Simulation summary

Compound, Space group, System, Theory, Remark, Highest Γ-point phonon frequency [cm-1], experiment
CrFeSe2, P-4m2, -, rVV10, not the ground state; without LO-TO splitting, 332, -
Zn2HgSe2Te, Cm, +1.5% shear strain between [100] and [010], Stillinger-Weber (force field), without LO-TO splitting, 320, -
Be2PbZnTe4, P3m1, on the lattice of Be2HgZnTe4, PBEsol+U, without LO-TO splitting, 482, -
V3W5, Im-3m, -, DFT-PBEsol, without LO-TO splitting, 301, -
Mg3CdO4, P-6m2, -, BEEF-vdW, without LO-TO splitting, 568, -
Hf2SnPtSe8, P3m1, -, r²SCAN+rVV10, without LO-TO splitting, 266, -
Ca4Zn, I4/m, on the lattice of Sr4Zn, DFT-r2SCAN, without LO-TO splitting, 120, -
TlGaSSe, P63mc, +1.2% biaxial strain in the (0001) plane, PET-MAD-S 1.6+D3(BJ) (machine-learned potential), without LO-TO splitting, 283, -
Y5AlN6, Cmmm, on the lattice of Sc5AlN6, DFT-r2SCAN, without LO-TO splitting, 749, -
Ca3Fe2O5, Immm, -, DFT-PBEsol, doubtful; without LO-TO splitting, 680, -
Cu3N, Pm-3m, +2.25% biaxial strain in the (001) plane, PBEsol+D3(BJ), without LO-TO splitting, 774, "Cu3N (cubic anti-ReO3, Pm-3m): highest zone-centre phonon = 629.1 cm⁻¹ (film, FTIR reflectivity and transmissivity)"
NaAlZrO4, I-4, -, DFT-PBEsol, without LO-TO splitting, 824, -
CsLiCu2Br4, I222, -, MACE-MPA-0+D3(BJ) (machine-learned potential), without LO-TO splitting, 307, -
CaCo2SiGe, I4mm, -, DFT-PBEsol, without LO-TO splitting, 405, -
V4W, I4/m, -, DFT-PBEsol, without LO-TO splitting, 266, -
Ag2ThBr6, P-31m, -, MACE-MPA-0+D3(BJ) (machine-learned potential), without LO-TO splitting, 177, -